Computed values

DFT (r2SCAN) predicts that HgSn2PbTe4 in P2/m has a volume of 31.9 Å³/atom. DFT (PBEsol) gives PdYbAs in P-62m (under 6 GPa pressure) (remark: doubtful: the pseudopotential, basis or grid may have caused an error) a volume of 17.4 Å³/atom. DFT (r2SCAN) predicts that NiPdYBaO5 in P4mm (under 7.5 GPa pressure) has a volume of 12.2 Å³/atom. SevenNet-l3i5 (machine-learned potential) predicts that Pb5Ba3O8 in I4mm has a volume of 21.5 Å³/atom. DFT (PBEsol) gives In2GaN3 in Imm2 a volume of 14.0 Å³/atom. SCAN+rVV10 gives Al3B5N5As3 in P3m1 a volume of 11.2 Å³/atom. BLYP+D3 predicts that MgCd3S2Te2 in Pmm2 has a volume of 29.2 Å³/atom. PET-MAD-S 1.6 (machine-learned potential) predicts that Sr2Pt4AgP3 in P-4m2 has a volume of 18.8 Å³/atom. DFT (PBEsol) predicts that VInO4-V (+0.8% equibiaxial strain in (001)) has a volume of 11.1 Å³/atom. Measurements on unstrained VInO4 (Cmcm) find a volume of 13.53 Å³/atom (diffraction). r2SCAN+rVV10 gives CSe2 in Pbcn a volume of 29.0 Å³/atom. hybrid DFT (HSE06) gives ZnSiO3 ilmenite ([0001] axis strained uniaxially by +2.4%) a volume of 9.2 Å³/atom. Measurements on unstrained ZnSiO3 (C2/c) find a volume of 11.05 Å³/atom (diffraction). hybrid DFT (HSE06) predicts that Bi-IV has a volume of 31.6 Å³/atom. Experimentally, Bi (R-3m) has a volume of 35.07 Å³/atom (78 K, diffraction). DFT (PBEsol) predicts that Cd4SSeTe2 in Cmmm has a volume of 24.0 Å³/atom. GFN1-xTB (tight binding) gives Pb4SnSe2Te3 in Imm2 (+3% biaxial strain in the (010) plane) a volume of 29.2 Å³/atom. rev-vdW-DF2 gives Mo3NbSe6Te2 in Cm a volume of 22.1 Å³/atom. hybrid DFT (HSE06) predicts that Bi2ZnHf6 in P-62m has a volume of 22.0 Å³/atom. MACE-MPA-0 (machine-learned potential) gives RhTa4 in I4/m a volume of 17.2 Å³/atom. DFT (LDA) predicts that cinnabar-type HgSe in P3221 has a volume of 24.2 Å³/atom. As measured, HgSe (F-43m) has a volume of 28.15 Å³/atom (diffraction). HSE06+D3 predicts that C8H4N2O2 in P21/c has a volume of 10.8 Å³/atom. Measurements on it find a volume of 10.21 Å³/atom (173 K, diffraction). SCAN+rVV10 gives rhombohedral B13C2 a volume of 7.4 Å³/atom. DFT (PBEsol) predicts that HgCd3Te4 in Amm2 has a volume of 34.3 Å³/atom. optB88-vdW gives NiCoZr4 in I422 a volume of 18.2 Å³/atom. HISS gives ZnMg5 in Amm2 (+1% equibiaxial strain in (100)) a volume of 21.6 Å³/atom. DFT (LDA) gives Ni2PtCoFe2 in P4mm a volume of 11.2 Å³/atom. BEEF-vdW predicts that MoNb3C4 in R-3m has a volume of 11.1 Å³/atom. DFT (PBEsol) gives Sr in Im-3m a volume of 51.1 Å³/atom. Experiment gives Sr (Fm-3m) a volume of 56.32 Å³/atom (diffraction). PET-MAD-S 1.6 (machine-learned potential) predicts that RaN2 in C2/c (+0.75% equibiaxial strain in (010)) has a volume of 20.6 Å³/atom. rev-vdW-DF2 gives ScSb3Se4TeS in Pm (under 4.5 GPa pressure) a volume of 24.7 Å³/atom. r2SCAN+D3(BJ)-ATM predicts that C6H6O4 in P21 has a volume of 9.3 Å³/atom. In the lab, it shows a volume of 9.73 Å³/atom (173 K, diffraction). DFT (r2SCAN) gives Al6AgCoRu2 in Amm2 (under 15 GPa pressure) a volume of 12.7 Å³/atom. DFT (r2SCAN) predicts that MgCdZn2O4 in R3m (+3% biaxial strain in the (11-20) plane) has a volume of 13.3 Å³/atom. r2SCAN+SOC gives BiCu2Mg2Sb in P-4m2 a volume of 20.6 Å³/atom.